{"compound": "triclinic Sn3Pb5S2Se2Te4", "space_group": "P1", "method": "GGA-PBEsol", "cell volume per atom [Å³/atom]": 29.3}
{"compound": "Mn2PdNi", "space_group": "P4/mmm", "system": "(110) surface, 4.1 Å film", "method": "GGA-PBEsol", "average DOS within approximately ±0.2 eV of the Fermi level [states/eV per atom]": 0.615, "spin polarisation of the electronic states near the Fermi level [%]": -22.39, "maximum atom-resolved spin moment [μ_B]": 3.672}
{"compound": "Y2TaNbO8", "space_group": "C2", "system": "Zr substituting for Y (site 2 of 2), 1 in 4", "method": "r2SCAN meta-GGA", "remark": "doubtful: it includes the strain energy of another functional's geometry", "substitutional energy [eV]": 1.98}
{"compound": "orthorhombic HfSnS4", "space_group": "Imma", "system": "Br-for-S substitution (next to 2 Hf and 1 Sn), on 1 of 16 sublattice sites", "method": "GGA-PBE", "substitutional energy [eV]": -0.65}
{"compound": "hexagonal ZrMoN2(11-20) slab", "space_group": "P-6m2", "system": "7.5-Å-thick slab", "method": "GGA-PBE", "average DOS within approximately ±0.2 eV of the Fermi level [states/eV per atom]": 0.711}
{"compound": "Ag", "space_group": "Fm-3m", "system": "(001) surface, 10.1 Å film", "method": "GGA-PBE", "γ_surf [J/m2]": 0.79, "experimental value": "Ag (Fm-3m): mean surface energy = 1.1 J/m²"}
{"compound": "rhombohedral ordered Ga0.4Al0.6Sb0.8As0.2(11-20) slab", "space_group": "R3m", "system": "8.7-Å-thick slab", "method": "GGA-PBE", "average nearest-neighbor distance ⟨dNN⟩ [Å]": 2.617, "distance between the top and bottom atomic planes of the slab [Å]": 7.302, "min. internuclear distance [Å]": 2.448}
{"compound": "Ni2B", "space_group": "I4/mcm", "method": "SevenNet-l3i5 (machine-learned potential)", "cell volume per atom [Å³/atom]": 8.8, "experimental value": "volume = 8.82 Å³/atom (diffraction)"}
{"compound": "GaAlO3", "space_group": "R32", "method": "revPBE", "cell volume per atom [Å³/atom]": 9.7}
{"compound": "trigonal ZrTi2N3(10-10) slab", "space_group": "P-3m1", "system": "10.6-Å-thick slab", "method": "GGA-PBEsol", "average DOS within approximately ±0.2 eV of the Fermi level [states/eV per atom]": 0.470}
{"compound": "α-cristobalite SiO2", "space_group": "P4_32_12", "method": "GGA-PBEsol", "a-axis lattice constant [Å]": 5.047, "cell length c [Å]": 7.037, "experimental value": "a = 4.973, c = 6.927 Å (low cristobalite, from used silica brick, X-ray diffraction)"}
{"compound": "Ge3Si3N8", "space_group": "R3", "system": "O substituting for N (next to 3 Si), 1 in 16", "method": "GGA-PBEsol", "calculated widest DOS gap near the Fermi level EF [eV]": 2.565, "calculated energy gap between occupied and unoccupied states [eV]": 0.000}